r²SCAN+rVV10 gives a neutral Mo-on-Ni antisite in double perovskite Ba2MoNiO6 (Fm-3m) (40-atom cell) (remark: not the ground state) a calculated width of the largest electronic gap close to EF of 0.908 eV and a calculated energy separation between the highest filled and lowest empty states of 0.000 eV.
BEEF-vdW gives Ba2BiTaO6 (C2/m) a calculated width of the largest electronic gap close to EF of 2.629 eV and a calculated energy separation between the highest filled and lowest empty states of 2.629 eV. Experimentally, Ba2BiTaO6 (R-3) has a band gap of 3.2 eV (film, 40 nm, optical absorption).
DSH gives a Se-for-O substitution (site 2 of 3) in monoclinic UCd2O5 (C2/c) (sublattice concentration 1/20) a calculated width of the largest electronic gap close to EF of 3.842 eV and a calculated energy separation between the highest filled and lowest empty states of 3.842 eV.
HSE06 gives a neutral vacant O site (3-fold site) in rhombohedral Sc6IrO12 (R-3) (38 atoms/cell) a calculated width of the largest electronic gap close to EF of 1.776 eV, a calculated energy separation between the highest filled and lowest empty states of 1.776 eV, a net spin magnetic moment per cell of 4 μB and a maximum spin magnetic moment on a single atom of 1.052 μB.
r2SCAN predicts that Cr substituting for Mo in MgMoN2 (P63/mmc) (12.5% Cr) has a calculated width of the largest electronic gap close to EF of 0.401 eV and a calculated energy separation between the highest filled and lowest empty states of 0.401 eV.
TASK predicts that a neutral vacant As site (site 3 of 8) in monoclinic Ga3Al5As8 (Pm) (32 atoms/cell) has a calculated width of the largest electronic gap close to EF of 0.757 eV and a calculated energy separation between the highest filled and lowest empty states of 0.129 eV.
DD-RSH-CAM predicts that Fr2LuAgBr6 (Fm-3m) has a calculated width of the largest electronic gap close to EF of 5.942 eV and a calculated energy separation between the highest filled and lowest empty states of 5.942 eV.
HSE06 gives monoclinic GaAl6As6Sb (Cm) a calculated width of the largest electronic gap close to EF of 1.770 eV and a calculated energy separation between the highest filled and lowest empty states of 1.770 eV.
HSE06+D3(BJ) gives a neutral Hf vacancy (site 3 of 3) in Hf3ZrS6Se2 (Pm) (24-atom cell) a calculated width of the largest electronic gap close to EF of 1.632 eV and a calculated energy separation between the highest filled and lowest empty states of 1.632 eV.
PBEsol predicts that orthorhombic GaAl3P2As2 (Amm2) has a calculated width of the largest electronic gap close to EF of 1.121 eV and a calculated energy separation between the highest filled and lowest empty states of 1.121 eV.
HSE06 predicts that a Cr-for-Cu substitution (site 1 of 2) in triclinic Cu3Nb2O8 (P-1) (sublattice concentration 1/6) (remark: not the ground state; doubtful) has a calculated width of the largest electronic gap close to EF of 1.680 eV. When Cu3Nb2O8 (P-1) is measured, the band gap is 2.5 eV (film, 145 nm, 295 K, UV-vis absorption edge).
HSE12 predicts that neutral antisite K on the Rb sublattice (site 2 of 2) in orthorhombic Rb4KI5 (Immm) (30 atoms/cell) has a calculated width of the largest electronic gap close to EF of 5.108 eV and a calculated energy separation between the highest filled and lowest empty states of 5.108 eV.
PBEsol predicts that a Zn-for-In substitution (site 3 of 4) in trigonal ScIn4AlN6 (P3m1) (sublattice concentration 1/16) has a calculated width of the largest electronic gap close to EF of 0.549 eV and a calculated energy separation between the highest filled and lowest empty states of 0.000 eV.
r²SCAN+D4 gives a neutral Se-on-Bi antisite in Po2Bi2Se (R-3m) (35-atom cell) a calculated width of the largest electronic gap close to EF of 0.311 eV and a calculated energy separation between the highest filled and lowest empty states of 0.000 eV.
HSE06+D3(BJ) predicts that a Mn-for-In substitution in beta-InSe (P6_3/mmc) (sublattice concentration 1/16) has a calculated width of the largest electronic gap close to EF of 0.682 eV, a calculated energy separation between the highest filled and lowest empty states of 0.126 eV, a net spin magnetic moment per cell of 4 μB and a maximum spin magnetic moment on a single atom of 4.337 μB. In experiments on undoped InSe (P63/mmc), the band gap is 1.28 eV.
HSE06 predicts that a Ba-for-K substitution in monoclinic K2SrCd2O4 (C2/m) (sublattice concentration 1/6) has a calculated width of the largest electronic gap close to EF of 2.391 eV and a calculated energy separation between the highest filled and lowest empty states of 0.000 eV.
GW (G0W0@r²SCAN) predicts that a Ga-for-Al substitution in orthorhombic AgAlSSe (I2_12_12_1) (sublattice concentration 1/8) has a calculated width of the largest electronic gap close to EF of 2.469 eV and a calculated energy separation between the highest filled and lowest empty states of 2.469 eV.
evGW0@r²SCAN gives trigonal GaAlPAs (P3m1) a calculated width of the largest electronic gap close to EF of 1.982 eV and a calculated energy separation between the highest filled and lowest empty states of 1.982 eV.
LDA predicts that Si substituting for Zn in ZnTe (F-43m) (1 in 16) has a calculated width of the largest electronic gap close to EF of 0.463 eV and a calculated energy separation between the highest filled and lowest empty states of 0.463 eV. Experimentally, undoped ZnTe (F-43m) has a band gap of 2.3 eV (bulk).
HISS predicts that a neutral vacant Cd site (site 4 of 4) in tetragonal Cd7Se5Te2 (I-4m2) (28 atoms/cell) has a calculated width of the largest electronic gap close to EF of 1.816 eV and a calculated energy separation between the highest filled and lowest empty states of 1.816 eV.
HSE06 predicts that triclinic Na2Ba2UO2S4 (P-1) has a calculated width of the largest electronic gap close to EF of 2.626 eV and a calculated energy separation between the highest filled and lowest empty states of 2.626 eV.
HSE06 predicts that a neutral Li-on-Nb antisite in Li5NbO5 (C2/c) (44-atom cell) has a calculated width of the largest electronic gap close to EF of 2.514 eV, a calculated energy separation between the highest filled and lowest empty states of 1.926 eV, a net spin magnetic moment per cell of 4 μB and a maximum spin magnetic moment on a single atom of 0.738 μB.
PBE0 gives monoclinic Fr4IrO4 (C2/m) (remark: not the ground state; doubtful) a calculated width of the largest electronic gap close to EF of 2.807 eV and a calculated energy separation between the highest filled and lowest empty states of 2.807 eV.
HSE06 predicts that a neutral vacant Sn site in a sheet of SnPtS2Se2 (36 atoms/cell) has a calculated width of the largest electronic gap close to EF of 0.987 eV and a calculated energy separation between the highest filled and lowest empty states of 0.987 eV.